First-principles data

## Cu3Au-type VIr3, external pressure of 9 GPa
LDA results
cell volume per atom: 13.1 A^3/atom
expt.: VIr3 (Pm-3m) at ambient pressure: volume = 13.83 Å³/atom (diffraction)

## zinc-blende GaN (space group F-43m), at 6 GPa
LDA results
cell volume per atom: 11.2 A^3/atom
expt.: GaN (P63mc) at ambient pressure: volume = 11.52 Å³/atom (diffraction)

## BeCdSi2As4 (space group I-4), -1.5% uniaxial strain along [001]
HSE06 results
cell volume per atom: 21.2 A^3/atom

## tetragonal ZnHfN2 (space group I-42d)
PET-MAD-S 1.6 (machine-learned potential) results
cell volume per atom: 13.3 A^3/atom

## tetragonal MgCd2S2Se (space group I-4m2), under biaxial strain of +0.8% in the (001) plane
PET-MAD-S 1.6 (machine-learned potential) results
cell volume per atom: 25.6 A^3/atom

## cubic CaAgAs (space group F-43m)
PBEsol results
cell volume per atom: 22.6 A^3/atom
expt.: CaAgAs (P-62m): volume = 21.32 Å³/atom (diffraction)

## ZnSiPSb (space group I212121)
LDA results
cell volume per atom: 22.1 A^3/atom

## cubic SnPo (space group F-43m)
PBEsol results
cell volume per atom: 46.5 A^3/atom

## diamond cubic Si (space group Fd-3m)
GFN1-xTB (tight binding) results
cell volume per atom: 22.0 A^3/atom
expt.: volume = 20.02 Å³/atom (diffraction)

## hexagonal SrHOI (space group P63mc), external pressure of 3 GPa
PET-OMat-S (machine-learned potential) results
cell volume per atom: 21.4 A^3/atom

## trigonal V4CN (space group P-3m1)
r2SCAN results
cell volume per atom: 10.6 A^3/atom

## Rb2Au6SiGe (space group R3m)
HSE06 results
cell volume per atom: 24.3 A^3/atom

## Ni4In5Sn3 (space group P-43m)
MACE-MPA-0 (machine-learned potential) results
cell volume per atom: 20.2 A^3/atom

## Mg3TiRh4 (space group P4/mmm)
PBEsol results
cell volume per atom: 14.4 A^3/atom

## hexagonal Au3Ag2In (space group P-6m2)
rev-vdW-DF2 results
cell volume per atom: 18.3 A^3/atom

## tetragonal ordered Sc0.75Al0.25N (space group I4/mmm), under biaxial strain of -1% in the (001) plane
mBEEF results
cell volume per atom: 10.7 A^3/atom